First-principles data

Hf5Al2C3 (R-3m) by r2SCAN -> K_0 156 GPa
B20 cobalt monosilicide (No. 198) by r2SCAN+rVV10 -> K_0 251 GPa; vs experimental value: bulk modulus 207 GPa
HfSi2O6 (No. 15) by PBEsol -> K_0 98 GPa
La3Bi2Te (C2/m) by r2SCAN -> K_0 53 GPa
Mn(IO3)2 (manganese iodate) (No. 4) by r2SCAN+U -> K_0 31 GPa
Ag2SO4 (silver(I) sulfate) (No. 227) by r2SCAN -> K_0 97 GPa
BaLa2PtO5 (P4/mbm) by r2SCAN -> K_0 125 GPa
Cr3Te2S2 (C2/m) by r2SCAN -> K_0 63 GPa
Sr3Ta2O8 (No. 15) by r2SCAN -> K_0 95 GPa
Y2CTe (No. 166) by r2SCAN -> K_0 91 GPa
YSnGe (No. 63) by r2SCAN+rVV10 -> K_0 73 GPa
Sc2PS (No. 166) by r2SCAN -> K_0 102 GPa